rock-salt CdS by GGA-PBEsol => ρ 6.098 g/cc, nearest-neighbor distance averaged over all atoms 2.699 Å, a-axis length 5.399 Å, ⟨d⟩ from the S site to its 6 NNs 2.699 Å [experiment: a = 5.464 Å (powder); CdS (P63mc): density 4.84 g/cm³ (300 K)]
BiSb3Se6 [R3m] by LAK (remark: doubtful: the gap is so narrow that the bands may be inverted) => harmonic mean of the directional hole effective masses 0.085 m_0
B1 N2 V1 [P-6m2, hexagonal] by rVV10 (remark: not the ground state) => ΔEf 0.03 eV/atom
Ca1 Mn1 Pb2 [I-4m2, tetragonal], +2% biaxial strain in the (001) plane by GGA-PBE => a-axis length 4.643 Å, ρ 7.749 g/cc, nearest-neighbor distance averaged over all atoms 3.087 Å, minimum distance from Pb to its nearest neighbors 2.862 Å, maximum distance from Pb to its first-shell neighbors 3.534 Å, strain perpendicular to the (001) plane -2.918 %